{"compound": "SnZr2CGe2", "space_group": "I-4m2, #119", "system": "-4.5% biaxial strain in the (001) plane", "method": "LAK", "volume [Å³/atom]": 24.1}
{"compound": "Al3As2PO12", "space_group": "C2, #5", "system": "+1.6% uniaxial strain along [001]", "method": "CHGNet 0.3.0 (machine-learned potential)", "strain energy per atom [meV atom⁻¹]": 0.540, "uniaxial stress (tension positive) [GPa]": 0.764}
{"compound": "LiSc2Ga2", "space_group": "P4/mbm, #127", "system": "+2.4% biaxial strain in the (100) plane", "method": "r2SCAN+rVV10", "remark": "doubtful: the k-mesh, or the interpolation on it, may be too coarse", "electronic density of states near the Fermi level (within about 0.2 eV) [states/eV per atom]": 0.712}
{"compound": "famatinite Cu3SbS4", "space_group": "I-42m, #121", "system": "+2% biaxial strain in the (001) plane", "method": "PET-OMAD-S (machine-learned potential)", "volume [Å³/atom]": 19.1, "measured": "unstrained Cu3SbS4 (I-42m): volume = 19.55 Å³/atom (diffraction)"}
{"compound": "TiTaRuCu", "space_group": "F-43m, #216", "system": "-1.6% biaxial strain in the (001) plane", "method": "PET-OMAD-S (machine-learned potential)", "volume [Å³/atom]": 14.7}
{"compound": "La3LuO6", "space_group": "Cm", "method": "PBE", "remark": "doubtful", "hole conductivity effective mass (directional harmonic mean) [m₀]": 3.284}
{"compound": "HfMo2N3", "space_group": "P-6m2, #187", "method": "RPBE", "remark": "doubtful: it includes the strain energy of another functional's geometry", "formation energy from the elements [eV/atom]": -0.45}
{"compound": "ScCu2InO4", "space_group": "P2/m, #10", "system": "-1.5% uniaxial strain along [100]", "method": "PBEsol", "volume [Å³/atom]": 13.1}
{"compound": "TaWO5", "space_group": "Pmma, #51", "method": "HSE06", "calculated VBM–CBM gap [eV]": 0.00}
{"compound": "Ca2FeReO6", "space_group": "P21/c", "method": "PBE+U", "magnetization M [μB per atom]": 0.30, "measured": "saturation moment per atom = 0.312 μB (polycrystal, 4 K, extraction magnetometry at 30 T)"}
{"compound": "α-rhombohedral elemental boron", "system": "+2.4% shear strain between [1-100] and [0001]", "method": "PBEsol", "nearest-neighbor distance averaged over all atoms [Å]": 1.720, "distance from boron to the closest atom in its first coordination shell [Å]": 1.651, "longest center-to-vertex distance in the B coordination polyhedron [Å]": 1.992}
{"compound": "Ru3Ni", "space_group": "Immm, #71", "method": "SevenNet-l3i5 (machine-learned potential)", "remark": "doubtful: it relaxed to a cell whose proportions differ from the given one's by over 8%", "volume [Å³/atom]": 13.1}
{"compound": "NbVC2", "space_group": "R3m, #160", "method": "PET-OMAD-S (machine-learned potential)", "G_VRH [GPa]": 57.27, "Hill-averaged Young's modulus [GPa]": 157.1, "stiffness matrix element C11 [GPa]": 292.1, "stiffness matrix element C12 [GPa]": 176.2, "stiffness matrix element C13 [GPa]": 153.6, "stiffness matrix element C33 [GPa]": 284.2}
{"compound": "AlB3As4", "space_group": "Imm2, #44", "method": "PBE+D3(BJ)", "formation energy from the elements [eV/atom]": 0.55}
{"compound": "Ag", "space_group": "Fm-3m", "method": "PBE", "mean carrier speed at the Fermi energy [10⁵ m/s]": 13.87, "G_VRH [GPa]": 27.57, "Hill-averaged Young's modulus [GPa]": 75.19, "stiffness matrix element C11 [GPa]": 111.6, "stiffness matrix element C12 [GPa]": 81.93, "stiffness matrix element C44 [GPa]": 41.70, "measured": "shear modulus = 27 GPa (approximate), Young's modulus = 76 GPa (fcc, 293 K), C11 = 124 GPa (A1, single crystal, 298 K, adiabatic), C12 = 91.8 GPa, C44 = 46 GPa (cubic, single crystal, 298 K)"}
{"compound": "RuIrSi4", "space_group": "P4/mmm, #123", "system": "-1% biaxial strain in the (110) plane", "method": "PET-OMat-S (machine-learned potential)", "remark": "doubtful: it relaxed to a cell whose proportions differ from the given one's by over 8%", "volume [Å³/atom]": 15.5}